{"formula": "Al3As4Ga5Sb4", "sg": "No. 38", "case": "+1.5% [100] uniaxial strain", "xc": "r²SCAN", "computed E_gap [eV]": 0.54}
{"formula": "LiNi2P2", "sg": "I4/mmm", "case": "+1.5% biaxial strain in the (001) plane", "xc": "HSE", "computed E_gap [eV]": 0.00}
{"formula": "V3W2", "sg": "No. 139", "xc": "GGA-PBEsol", "computed E_gap [eV]": 0.00}
{"formula": "MgZnO2", "sg": "I41/amd", "case": "at 7.5 GPa", "experiment": "Mg0.5Zn0.5O (alloy): band gap 4.5 eV (film, metastable solid solution)", "xc": "r²SCAN", "computed E_gap [eV]": 2.80}
{"formula": "cubic antiperovskite OSiSr3", "experiment": "OSiSr3 (Pnma): band gap 0.84 eV (powder, diffuse reflectance)", "xc": "HSE", "computed E_gap [eV]": 0.27}
{"formula": "Cu3Ni", "sg": "No. 221", "experiment": "Cu0.75Ni0.25 (alloy, Fm-3m): band gap 0 eV (metallic, no gap)", "xc": "SCAN+rVV10", "computed E_gap [eV]": 0.00}
{"formula": "Cd5STe4", "sg": "No. 160", "xc": "HSE", "computed E_gap [eV]": 1.12}
{"formula": "Mg3S5SeZn3", "sg": "No. 156", "xc": "PBE0", "computed E_gap [eV]": 3.64}
{"formula": "Ag3SeTe5Tl3", "sg": "No. 8", "xc": "HSE", "computed E_gap [eV]": 0.00}
{"formula": "PtAu2", "sg": "C2/m", "case": "+1.2% uniaxial strain along [100]", "xc": "r²SCAN", "computed E_gap [eV]": 0.00}
{"formula": "PtS2Se2Sn", "sg": "No. 12", "xc": "PBE0", "computed E_gap [eV]": 1.69}
{"formula": "NiRu2W", "sg": "No. 123", "xc": "optB86b-vdW", "computed E_gap [eV]": 0.00}